| Compound | Space group | System | measured | Theory | Remark | Result |
|---|---|---|---|---|---|---|
| barytocalcite BaCaC2O6(010) | - | 10.4 Å thick film | - | HSE06 | - | electron affinity 1.62 eV |
| SrPb2Te3 | P-3m1 | neutral Te vacancy (next to 6 Pb), 24-atom cell | - | HSE06 | - | calculated widest gap near the Fermi level 1.164 eV; calculated gap between filled and empty levels 1.164 eV |
| La2YAg6Al6 | Fmmm | - | - | PBEsol | - | energy of formation -0.35 eV per atom |
| Pt5Pd3(110) | P4/mmm | 9.8 Å thick film | - | HSEsol | doubtful: it includes the strain energy of another functional's geometry | surface energy 2.08 J/m² |
| MgCd4SeTe4 | Cm | (010) surface, 9.1 Å film | - | HSE06 | - | ionization potential 6.00 eV |
| RhAsS | P213 | - | - | HSE06 | - | energy of formation -0.86 eV per atom |
| Hf2As | P31m | - | - | r²SCAN+rVV10 | - | density of states within about 0.4 eV of the Fermi level 0.682 states/eV per atom |
| La4Pt2Pd2AsP3 | Imm2 | - | - | MACE-MPA-0 (machine-learned potential) | - | energy of formation -1.35 eV per atom |
| Nb3PS6 | P21/m | - | - | PBEsol | - | volume 17.4 Å³ per atom |
| Co3PtNi2 | C2/m | - | - | r²SCAN | - | volume 11.6 Å³ per atom |
| TiCu2Al | P63/mmc | - | - | EAM (force field) | - | elastic constant C44 18.60 GPa; Poisson's ratio (Hill average) 0.388; longitudinal speed of sound in a polycrystal 4.364 km/s; transverse speed of sound in a polycrystal 1.869 km/s; elastic Debye temperature 252.3 K |
| MoCu3Te4 | P-43m | P_Te center, on 1 of 16 sublattice sites | - | r²SCAN | - | substitution energy -0.47 eV |
| CaAu10Ag2 | P-1 | - | - | HISS | doubtful | density of states within about 0.4 eV of the Fermi level 0.205 states/eV per atom |
| CsAsH | C2/m | V_H^{×} center, cell size N_atoms = 54 | - | PBEsol | doubtful: the moment doesn't fit the electron count, so bands are partly filled on this k-mesh | net spin moment of the cell 0.750 μB; largest spin moment on one atom 0.153 μB |
| Sc3SiN | - | film with its surfaces parallel to the (100) planes, ~9 Å thick, indexed on the ordered crystal's axes | - | PBEsol | - | lattice constant a 4.337 Å; lattice constant b 6.050 Å; mean distance to the nearest neighbour 2.250 Å; height between the outermost atoms 8.323 Å |
| FeIrCo4(110) | Pmmm | 8.2 Å thick film | - | PBEsol | not the ground state | density of states within about 0.2 eV of the Fermi level 1.276 states/eV per atom; spin polarisation near the Fermi level -23.54 %; largest spin moment on one atom 2.740 μB |
| β-tungsten diphosphide | - | Mn_W center, on 1 of 12 sublattice sites | - | PBEsol | - | lattice constant a 3.130 Å; lattice constant b 11.10 Å; lattice constant c 4.943 Å; mean distance from the doped site to its 7 nearest neighbours 2.411 Å; change in volume per atom -1.096 % |
| ZrTaSe2Te2 | P-3m1 | Te_i^{×} center, cell size N_atoms = 24 | - | rVV10 | - | density of states within about 0.4 eV of the Fermi level 0.463 states/eV per atom |
| Ta2Fe3Ga | P63/mmc | Al substituting for Ga, 1 in 6 | - | PBEsol | - | density of states within about 0.4 eV of the Fermi level 0.890 states/eV per atom; spin polarisation near the Fermi level 5.82 %; net spin moment of the cell 26.22 μB; largest spin moment on one atom 1.557 μB |
| Zr5TiGa2C2 | Amm2 | - | - | r²SCAN | - | mean distance from Zr to its 2 nearest neighbours 2.301 Å |
| Y2C3N6 | C2/m | Al substituting for C (site 1 of 2), 1 in 9 | - | PBEsol | doubtful | calculated widest gap near the Fermi level 2.335 eV |
| W2Ga2Al7 | - | film with its surfaces parallel to the (010) planes, ~12 Å thick, indexed on the ordered crystal's axes, outermost Ga replaced by Cd | - | PBEsol | - | density of states within about 0.2 eV of the Fermi level 0.496 states/eV per atom |
| Hf3ZrBi2P2 | P3m1 | - | - | v2-sregTM | - | density of states within about 0.4 eV of the Fermi level 0.316 states/eV per atom |
| PdAgF4(001) | P21/c | 11.2 Å thick film | - | WC | - | calculated band gap 0.28 eV |
| CsHgInCl6 | P312 | - | - | PBEsol | - | energy of formation -1.24 eV per atom |
| Cr3N(11-20) | P6322 | 11.5 Å thick film | - | HSE06 | - | density of states within about 0.2 eV of the Fermi level 0.496 states/eV per atom |
| actinium oxybromide | P4/nmm | - | volume 22.62 Å³/atom (diffraction) | r²SCAN+D3(BJ)-ATM | - | volume 23.2 Å³ per atom |
| LaZrTaN3 | P21/m | C_N center (4-fold site), on 1 of 12 sublattice sites | - | PBEsol | - | density of states within about 0.4 eV of the Fermi level 0.343 states/eV per atom |
| AuIn(10-10) | P63/mmc | 14.9 Å thick film | - | PBEsol | doubtful | density of states within about 0.2 eV of the Fermi level 0.420 states/eV per atom |
| Ta2NbW3 | Cmmm | W_Ta^{×} center (site 2 of 3), 36-atom simulation cell, with respect to the elemental phases | - | PET-OMat-S (machine-learned potential) | - | defect formation energy -0.03 eV |
| La3LuO6 | Pm | N substituting for O (site 1 of 6), 1 in 18 | - | TM | - | net spin moment of the cell 1 μB; largest spin moment on one atom 0.496 μB |
| Ti4Rh2Pt2Cu3AgAl4 | I-42m | - | - | HSE06 | - | energy of formation -0.74 eV per atom |